CaCo2SiP in I4mm; PBEsol; intrinsic resistivity at 300 K: 19.2 micro-ohm cm
TiSiTa2C4 in P2/m; PBEsol; formation enthalpy: -0.33 eV atom⁻¹
Cd₃ZnS₂Se₂ in Cm, #8; HSE06; formation enthalpy: -0.79 eV atom⁻¹
NiLi₅ in P6̄2m, #189; HSE06; formation enthalpy: 0.09 eV atom⁻¹
Al₄Ti₂Zr in I4/mmm, #139; PBEsol; intrinsic resistivity at 300 K: 32.5 micro-ohm cm
ScBiSe3 in P21/m; PBEsol; wavenumber of the lowest-lying optical phonon at the Brillouin zone centre (negative if imaginary): 34.24 cm⁻¹
CaAu2Al in R-3m; r2SCAN; phonon-limited in-plane resistivity ρ_ab at 300 K: 8.495 micro-ohm cm; phonon-limited electrical resistivity ρ_c at 300 K: 39.01 micro-ohm cm; electron-phonon coupling strength λ: 0.488; 300 K electron mean free path: 9.541 nm
AuNaLi₂O in P4/mmm, #123; HSE06; atomic volume: 14.7 Å³ per atom
cobalt monoboride in Pnma, #62, -0.8% biaxial strain in the (001) plane; HISS; atomic volume: 7.2 Å³ per atom; vs expt.: unstrained CoB (Pnma): volume 7.86 Å³/atom (diffraction)
Pd₃AuW₂ in Pmm2, #25, +2.4% uniaxial strain along [001]; HSE06; atomic volume: 15.3 Å³ per atom
tetragonal lead titanate, -1% uniaxial strain along [100]; PBEsol (remark: without LO-TO splitting); highest phonon wavenumber at q = 0 (without LO–TO splitting): 698 cm⁻¹; vs expt.: unstrained PbTiO3 (tetragonal, P4mm): highest zone-centre phonon 794 cm⁻¹ (single crystal, A1(LO3) mode, Raman)
K₃HCl₂ in P3̄m1, #164, -1.5% uniaxial strain along [11-20]; PBEsol; energy relative to the unstrained structure: 0.392 meV atom⁻¹; axial stress under uniaxial loading (tensile positive): -0.301 GPa
In3GaS4Te2 in Cm; PBEsol; average ε_∞: 6.362; mean long-wavelength refractive index: 2.522
NaRb₂P in P6₃/mmc, #194, +1.5% biaxial strain in the (0001) plane, other dimensions held; HSE06 (remark: without LO-TO splitting); highest phonon wavenumber at q = 0 (without LO–TO splitting): 172 cm⁻¹
CoCd₄ in I4/m, #87, +1.5% biaxial strain in the (001) plane; PBEsol; lattice parameter along the a axis: 7.864 Å; c-axis lattice parameter: 2.968 Å; mass density: 9.202 g/cm³; mean NN distance: 2.648 Å; smallest first-neighbour distance of cadmium: 2.648 Å; longest Cd bond length in the first coordination shell: 2.648 Å
AuCaBi in F-43m; HSEsol; atomic volume: 26.5 Å³ per atom; vs expt.: volume 26.80 Å³/atom (diffraction)